Ti$_2$Pd$_3$ (space group Cmcm, #63) / DFT-PBEsol / D(E) averaged from about 0.2 eV below to about 0.2 eV above E$_F$ 0.805 states/eV per atom
Hf$_2$V$_2$CN$_3$ (space group C2/m, #12), (010) face, 7.7 Å thick film / DFT-PBEsol / D(E) averaged from about 0.2 eV below to about 0.2 eV above E$_F$ 0.651 states/eV per atom
InNa3O2 (space group Pmmm), Pb substituting for In, 1 in 4 / SCAN (remark: doubtful: it includes the strain energy of another functional's geometry) / substitutional energy -0.04 eV
ordered Sn$_{0.5}$Ge$_{0.5}$S$_{0.5}$Se$_{0.5}$ (space group Pm, #6) / rev-vdW-DF2 / mean interlayer spacing ⟨d⟩ 5.555 Å
AlN (space group Fm$\bar{3}$m, #225), (110) face, 7.2 Å thick film / MEAM (force field) / E$_{surf}$ 2.72 J/m²
Zn$_2$PBr (space group R3m, #160), isolated sheet, number of layers: 4 / rVV10 / electron work function 4.28 eV
MgInAlO$_4$ (space group R3m, #160), (11$\bar{2}$0) face, 5.0 Å thick film / DFT (r2SCAN) / E$_{vac}$ − E$_{VBM}$ 5.79 eV
ordered Zn$_{0.5}$Hg$_{0.5}$Te (space group Cm, #8) / HSE06@PBE / theoretical band gap 0.91 eV
AgCrSe2 (space group R3m), Rb substituting for Ag, 1 in 7 / DFT-PBEsol / theoretical maximum bandgap in the neighbourhood of the Fermi energy 0.252 eV / theoretical energy gap between occupied and unoccupied states 0.252 eV; vs experimental value: undoped AgCrSe2 (ordered layered phase, R3m): band gap = 0.5 eV (single crystal, optical conductivity from reflectivity)
BiSbSTe2 (space group R3m), sheet, 2 layers / HSE06@PBE (remark: doubtful) / EA 4.17 eV
Au$_2$Al, slab model of the (110) surface, approximately 9 Å thick, with Hf on the outermost Al sites / DFT-PBE / D(E) averaged from about 0.2 eV below to about 0.2 eV above E$_F$ 0.435 states/eV per atom
TaWMo (space group Fmm2) / DFT-PBE / atomic volume 16.6 Å3/atom
BiAgSeTe (space group R3m), neutral Te-on-Ag antisite, 28-atom cell, from the pure elements / DFT (LDA) / formation enthalpy 0.96 eV
YNi$_2$B$_2$C (space group I4/mmm, #139), (100) face, 7.0 Å thick film / DFT-PBEsol / E$_{surf}$ 2.44 J/m²
WN (space group P63mc), neutral N vacancy, 36-atom cell, N-rich / DFT (r2SCAN) (remark: doubtful: it includes the strain energy of another functional's geometry) / formation enthalpy 1.73 eV
ordered W$_{0.5}$Mo$_{0.5}$Se$_2$ (space group C2/m, #12) / HSE06@PBE / theoretical band gap 1.23 eV; vs experimental value: W0.5Mo0.5Se2 (monolayer, P63/mmc): optical gap = 1.65 eV (monolayer, 12 K, photoluminescence)